DFT results

GGA-PBEsol predicts that C2 Cu1 K1 (P4/mmm) has a cell volume per atom of 22.0 Å3/atom. In the lab, C2 Cu1 K1 (P42/mmc) shows a volume of 22.92 Å³/atom (diffraction).